Q: What does DFT-r2SCAN give for SrAg2SnS3Se (P1, #1) (uniaxial [010] strain of -1.5%)?
A: The calculated smallest valence-to-conduction band gap at the same k-point is 1.047 eV.

Q: What does optB88-vdW give for NbIrSi (Imma, #74) (in the unit cell of NbNiSi)?
A: The density of states N(E) averaged over approximately E_F ± 0.2 eV is 0.583 states/eV per atom.

Q: What does DFT-HSE06 give for Sc2Pd2Ge3 (Cmcm, #63)?
A: The calculated band gap is 0.00 eV.

Q: What does HSE06@PBE give for an isolated sheet of InS?
A: The calculated smallest valence-to-conduction band gap at the same k-point is 2.648 eV.

Task: estimate the DFT-HSE06 result for CuInSn2O6 (R3, #146) (uniaxial [0001] strain of -3%) (remark: doubtful).
Answer: calculated band gap 0.42 eV

Task: estimate the MS-PBEl result for Ca2N2S (C2/c, #15).
Answer: calculated band gap 0.00 eV

Task: estimate the optB88-vdW result for Cu5O8 (F-43m, #216).
Answer: calculated band gap 0.00 eV

Q: What does HSE06+D3 give for Kr (Fm-3m) (+1% biaxial strain in the (111) plane)?
A: The calculated smallest valence-to-conduction band gap at the same k-point is 8.634 eV.
When unstrained Kr (solid, Fm-3m) is measured, the band gap is 11.6 eV (single crystal).

Q: What does DFT-HSE06 give for Zr3GeN (Cmcm, #63)?
A: The atomic volume is 16.7 Å3/atom.

Q: What does DFT-HSE06 give for Pt4Ni3PdAu4Ga4 (I4mm, #107)?
A: The atomic volume is 14.5 Å3/atom.

Task: estimate the DFT-PBEsol result for Ti6W5Ru (Immm, #71).
Answer: density of states N(E) averaged over approximately E_F ± 0.4 eV 1.259 states/eV per atom

Task: estimate the DFT-r2SCAN result for CaCu2O3 (Pmmn, #59) (uniaxial [100] strain of -3%) (remark: doubtful).
Answer: b 10.61 Å and cell length c 3.449 Å
In the lab, CaCu2O3 (Pmmn) shows a = 9.946, b = 4.079, c = 3.46 Å (on the paper's own axes).